Sn₂WO₆ (P3, trigonal) was studied in r2SCAN+rVV10, where its mh* along the heaviest direction equals 1.32 m_0, its VB1–VB2 splitting at the VBM equals 2.27 eV, its minimum CB to CB+1 separation ΔE_min around the CBM equals 1.01 eV and its minimum splitting between the top two valence bands near the VBM equals 1.99 eV.

Within PBEsol, harmonic, NaCl-type HoN is found to have a lowest Γ-point optical phonon frequency (PBEsol, negative if imaginary) of 164 cm^-1, a highest zone-centre vibrational frequency in PBEsol neglecting LO–TO splitting of 164 cm^-1, a PBEsol frequency of the softest cell-doubling mode (negative values denote imaginary modes) of 105 cm^-1, a largest imaginary phonon frequency from PBEsol (shown as negative, 0 if none) of 0 cm^-1, a maximum phonon frequency (PBEsol) of 587 cm^-1 and an average phonon wavenumber in GGA-PBEsol of 274 cm^-1.

SbOI (Pnma, orthorhombic) was studied in r2SCAN+rVV10, where its mass per unit volume equals 5.45 g/cm3, its formation energy ΔEcp relative to the most competing phases equals 29 meV atom⁻¹ and its cohesive energy Ec equals 3.32 eV per atom.

Na₄Au₃ (I4̄3d, cubic) was studied in PBEsol, where its enthalpy of formation equals -0.09 eV per atom.

Cs₂PtAu (P3̄m1, trigonal) was studied in r2SCAN+rVV10, where its average volume per atom equals 36.5 Å3/atom.

Within r2SCAN+rVV10, Th3Ni3Sb4 (I-43d) is found to have a magnetic moment per atom of 0.00 μB per atom.

Within PBEsol, ScNi2Zn (Fm-3m) is found to have an electron-phonon resistivity at 300 K of 14.9 μΩ cm.

CaCu2P2 (I4/mmm) was studied in r2SCAN, where its average volume per atom equals 15.5 Å3/atom.

Na2SnAs2 (Cmc21) was studied in G0W0 from r2SCAN (with r2SCAN's spin-orbit coupling added), where its calculated spin-orbit-corrected G0W0 minimum direct gap equals 0.52 eV and its calculated difference between the direct and fundamental band gaps (G0W0+SOC) equals 0.00 eV.

InTe (P3m1, trigonal) was studied in r2SCAN+rVV10, where its calculated energy band gap equals 0.00 eV. As measured, InTe (tetragonal TlSe-type, I4/mcm) has a band gap of 0.4 eV (77 K, scanning tunnelling spectroscopy).

Ba15Be4O12Te7 (P-3m1) was studied in r2SCAN, where its average volume per atom equals 30.8 Å3/atom.

Within the Bethe-Salpeter equation (on r2SCAN's bands), Cs₂LiTl₂Cl₅ (I4̄m2, tetragonal) is found to have a S1 exciton binding energy (BSE) of 0.502 eV, an energy separation from S1 to the first bright excitonic state of 0.000 meV, a total oscillator strength of the first bright excitonic transition of 1.39 per nm³ and a ΔEST of 188.0 meV.